Calculated properties

| formula | symmetry | case | functional | remark | calculated band gap [eV] | experiment |
|---|---|---|---|---|---|---|
| SnGeO<sub>4</sub> | No. 65 | - | r2SCAN | - | 1.72 | - |
| AgLi | - | (001) thin film, roughly 9 Å in thickness, outermost Ag sites occupied by Cd | PBEsol | - | 0.00 | - |
| monoclinic ordered Al0.5In0.25Ga0.25Te0.25Se0.75 | Cm, monoclinic | 2D form, 1 monolayer | HSE06@PBE | - | 2.50 | - |
| (0 1 0)-oriented AlSc<sub>3</sub>Y<sub>2</sub>N<sub>6</sub> surface | No. 12 | 9.7 Å thick | PBE | - | 0.79 | - |
| In4AlAs2Sb3 | R3m | (11-20) surface, 6.8 Å film | HSEsol | - | 0.79 | - |
| (11-20)-oriented ZnMgO<sub>2</sub> surface | No. 187 | 8.8 Å thick | revPBE+D3(BJ) | - | 1.50 | Mg0.5Zn0.5O (alloy): band gap 4.5 eV (film) |
| MgCa | - | (11-20) thin film, around 7 Å thick, {110} surface in the parent cubic setting | LDA | - | 0.00 | - |
| (0001)-oriented SiGe surface | No. 166 | H-terminated 19.2 Å slab | LDA | - | 0.70 | Si0.5Ge0.5 (alloy, amorphous): optical gap 1.43 eV (film, hydrogenated a-Si,Ge:H, about 50 at.% Ge, magnetron sputtered, Tauc plot) |
| (1 0 0)-oriented ZnHg<sub>4</sub>Te<sub>5</sub> surface | No. 119 | 4.6 Å thick | LDA | - | 1.50 | - |
| orthorhombic GeS | No. 62 | nanosheet, 1 ML | LDA | doubtful: it relaxed to a cell whose proportions differ from the given one's by over 8% | 1.16 | GeS (Pnma): band gap 1.6 eV (nanostructure, 60 layers, absorption edge) |
| rh-In<sub>2</sub>O<sub>3</sub> | - | - | HSE06 | - | 2.43 | band gap 3.0 eV (corundum type, approximate) |
| PbSn<sub>2</sub>Cs<sub>3</sub>I<sub>9</sub> | No. 164 | - | HSEsol | - | 1.01 | - |
| Na2Te | Fm-3m | (110) surface, 10.2 Å film | LDA | - | 2.26 | - |
| (0 1 0)-oriented Hf<sub>3</sub>SiO<sub>8</sub> surface | No. 65 | 9.9 Å thick | r2SCAN | - | 2.70 | - |
| ZnSiN2 | R3m | - | PBE+D3 | - | 0.59 | - |
| (11-20)-oriented AgLaO<sub>2</sub> surface | No. 166 | 5.7 Å thick | HSE06@PBE | - | 3.47 | - |
| Pt<sub>2</sub>Sn<sub>2</sub>Se<sub>7</sub>S | - | nanosheet | HSEsol | - | 1.53 | - |
| InAlO3 | R3c | - | rSCAN | - | 3.08 | - |
| BiSb3SeTe5 | Cm | sheet, 2 layers | r²SCAN+rVV10 | - | 0.50 | - |
| (0 1 0)-oriented AlBN<sub>2</sub> surface | No. 26 | 5.0 Å thick | HSE06 | - | 2.98 | - |
| AlGa<sub>2</sub>N<sub>3</sub> | No. 119 | - | r2SCAN | - | 2.93 | AlGa2N3 (alloy, P63mc): band gap 4.09 eV (film, photoluminescence peak) |
| BaLa2Cl8 | C2/m | (100) surface, 12.6 Å film | PBEsol | - | 4.02 | - |
| In<sub>4</sub>CdAs<sub>4</sub>S | No. 160 | - | PBE+D3(BJ) | - | 0.00 | - |
| Na<sub>5</sub>Cl<sub>3</sub>Br<sub>2</sub> | No. 12 | - | PBE | - | 4.57 | - |
| SnP | - | (100) thin film, roughly 12 Å in thickness, outermost Sn sites occupied by Ge | PBEsol | - | 0.00 | - |
| (11-20)-oriented SiC surface | No. 187 | 9.3 Å thick | PBE | - | 0.72 | bulk SiC (6H, P63mc): band gap 3.03 eV (0 K, indirect) |
| AuLa | - | (110) thin film, ≈10-Å-thick layer | LDA | - | 0.00 | - |
| SrTe | - | (001) thin film, roughly 13 Å in thickness, outermost Sr sites occupied by Ca | HSE06@PBE | - | 2.72 | - |
| Be<sub>6</sub>Te<sub>5</sub>Se | No. 8 | - | PBEsol | - | 3.12 | - |
| beta-GaS | P63/mmc | sheet, 3 layers | HSE06 | - | 2.61 | GaS (beta-GaS, hexagonal layered, P63/mmc): band gap 2.44 eV (few layers, 10.3 nm, spectroscopic imaging ellipsometry) |
| W2MoSi6 | C222 | (001) surface, 6.6 Å film | vdW-DF | - | 0.00 | - |
| tetradymite-type Bi<sub>2</sub>Te<sub>2</sub>Se | No. 166 | nanosheet, 3L | r²SCAN+D3(BJ) | - | 0.71 | Bi2Te2Se (R-3m): band gap 0.3 eV (n-type) |